At the r²SCAN level, rhombohedral thallium(I) iodate (TlIO$_3$) (#160) shows a lowest ω$_{opt}$(Γ) (< 0 if imaginary) of 42.38 cm-1.
According to HSE06, HfNb2N3 (P-6m2) has a volume of 10.8 Å3/atom.
According to mBEEF, Mn2CoGa (F-43m) (+3.6% biaxial strain in the (001) plane) has a density of states within about 0.2 eV of the Fermi energy of 0.377 states/eV per atom, an avg. Fermi velocity v$_F$ of 4.617 10⁵ m/s, a spin polarization ratio near the Fermi energy of 21.07 %, a highest spin magnetic moment among all atomic sites of 3.639 μ_B, a ΔE vs. the undeformed cell of 7.241 meV atom⁻¹ and an average in-plane normal stress (+ tensile, − compressive) of 2.713 GPa.
At the r²SCAN level, monoclinic InB$_2$NSb$_2$ (#8) (remark: doubtful) shows a density of states within about 0.2 eV of the Fermi energy of 0.147 states/eV per atom.
At the SevenNet-l3i5 (machine-learned potential) level, trigonal SrZrP$_2$O$_8$ (#147) shows a formation energy of -2.79 eV per atom.
According to PBEsol, tetragonal VCrNi$_8$ (#83) (-1.2% isotropic strain within the (001) plane) has a density of states within about 0.2 eV of the Fermi energy of 1.317 states/eV per atom, a ΔE vs. the undeformed cell of 2.962 meV atom⁻¹ and an average in-plane normal stress (+ tensile, − compressive) of -3.737 GPa.
According to MACE-MPA-0 (machine-learned potential), orthorhombic Ag$_3$Sb (#59) has a volume of 20.1 Å3/atom. Experiment gives it a volume of 19.03 Å³/atom (diffraction).
At the PET-MAD-S 1.6 (machine-learned potential) level, wolframite-type indium tantalate shows an average lattice thermal conductivity at 300 K of 12.06 W/mK and a direction-averaged lattice contribution to the thermal conductivity at 300 K with every element isotopically pure of 12.07 W/mK.
At the r²SCAN level, trigonal Na$_2$Mg$_2$Si$_2$O$_7$ (#162) shows a volume of 10.7 Å3/atom.
At the HISS level, TaMoRu₂Au₂ (Amm2, orthorhombic) (remark: doubtful: the cell and its end members may not have kept one structure) shows a mixing energy relative to TaRuAu and MoRuAu in the I4mm structure of 19.61 meV atom⁻¹.
At the r²SCAN level, Hf3ZrNb2N6 (P-6m2) shows a density of states within about 0.4 eV of the Fermi energy of 0.331 states/eV per atom.
At the PBEsol+SOC level, tetragonal FePd$_2$Cu (#123) (ε = +1.5% along [001], all other strain components zero) shows a net magnetic moment μ of 0.88 μB per atom.
At the PBEsol+DMFT level, AgRhO2 (P63/mmc) shows a theoretical E$_g$ of 1.51 eV. In experiments on AgRhO2 (R-3m), the band gap is 1.7 eV (powder, diffuse reflectance).
At the LDA level, hexagonal niobium monosulfide (NbS) (#187) (+2% isotropic strain within the (10$\bar{1}$0) plane) shows a density of states within about 0.2 eV of the Fermi energy of 0.611 states/eV per atom, an avg. Fermi velocity v$_F$ of 5.803 10⁵ m/s, a ΔE vs. the undeformed cell of 13.75 meV atom⁻¹ and an average in-plane normal stress (+ tensile, − compressive) of 7.352 GPa.
According to evGW0@r²SCAN, chalcopyrite BeSiN2 (I-42d) has a theoretical minimum direct band gap of 5.234 eV.
According to r²SCAN, monoclinic Na$_2$MgZrSe$_4$ (#10) has a smallest first-neighbour distance of selenium of 2.688 Å and a largest Se–ligand distance in the first coordination shell of 3.017 Å.
At the LDA level, rhombohedral PbZn$_4$SSe$_4$ (#160) shows a m$_e$* of 0.81 m₀.
At the PBEsol level, orthorhombic SrZnInSi$_2$ (#44) shows a bulk elastic modulus of 64 GPa.
According to PBEsol, RaPdF6 (R-3m) (remark: doubtful) has a m$_e$* of 1.77 m₀.
At the PET-OMAD-S (machine-learned potential) level, HfPtSi (Imm2) shows a formation energy of -1.13 eV per atom.
At the CHGNet 0.3.0 (machine-learned potential) level, monoclinic yttrium niobate (YNbO$_4$) (#13) shows a volume of 12.7 Å3/atom. When YNbO4 (C2/c) is measured, the volume is 12.22 Å³/atom (diffraction).
According to PET-OMat-S (machine-learned potential), trigonal Sn$_2$SiC (#156) has a highest Gamma-point phonon wavenumber of the calculated cell of 492.6 cm-1.
At the GFN1-xTB (tight binding) level, InGaAl₂P₄ (P4̄2m) (+2.4% uniaxial strain parallel to [001]) (remark: without LO-TO splitting) shows a highest Γ-point phonon frequency of 364 cm-1.
At the r²SCAN level, La3As2 (C2/m) shows a volume of 34.1 Å3/atom.